Simulation summary

At the PET-OMAD-S (machine-learned potential) level, MgInBr₃ (space group Pnma) shows a V/N of 27.7 Å3/atom. In experiments on it, the volume is 28.69 Å³/atom (diffraction).
According to HSE06+D3, TeSePtS6 (space group Cm) has a V/N of 23.1 Å3/atom.
At the GGA-PBEsol level, Sn₃GeSi₂ (space group Cm) shows a V/N of 27.2 Å3/atom.
According to HISS, CsCaHF2 (space group P4/mmm) has a V/N of 18.7 Å3/atom.
At the LAK level, HfSnGeSiO₈ (space group Imm2) shows a V/N of 10.6 Å3/atom.
At the r²SCAN level, V₄InC₂Sb (space group P6̄m2) shows a V/N of 13.5 Å3/atom.
At the GGA-PBEsol level, Ga₄NAs₂Sb (space group Fmm2) shows a V/N of 20.3 Å3/atom.
At the r²SCAN level, RbGaF₃ (space group P1̄) shows a V/N of 18.8 Å3/atom.
At the GGA-PBEsol level, In3GaPAs3 (space group Cm) shows a V/N of 26.0 Å3/atom.
According to MACE-MPA-0 (machine-learned potential), Zr₆NO₂ (space group Pnnm) has a V/N of 16.1 Å3/atom.
At the PET-OMAD-S (machine-learned potential) level, CaMgAg2Au3 (space group C2) shows a V/N of 18.9 Å3/atom.
According to r²SCAN+D4, SrLa2 (space group P-3m1) has a V/N of 42.6 Å3/atom.
At the GGA-PBEsol level, BeHgZnS₃ (space group Imm2) shows a V/N of 19.2 Å3/atom.
At the GGA-PBEsol level, MnCu₃N (space group Pm3̄m) shows a V/N of 11.4 Å3/atom.
At the PET-OMat-S (machine-learned potential) level, BeCdSe₂ (space group Pna2₁) shows a V/N of 22.7 Å3/atom.
At the HISS level, α-Zr₂N₂S shows a V/N of 14.3 Å3/atom. As measured, Zr2N2S (P-3m1) has a volume of 14.43 Å³/atom (diffraction).